Calculations on tetragonal KNi₂Se₂ (100) (space group I4/mmm, No. 139) (thickness t = 3.9 Å) with DFT (PBEsol) yield a calculated band gap of 0.0 eV. As measured, bulk KNi2Se2 (I4/mmm) has a band gap of 0 eV (a metal, no gap).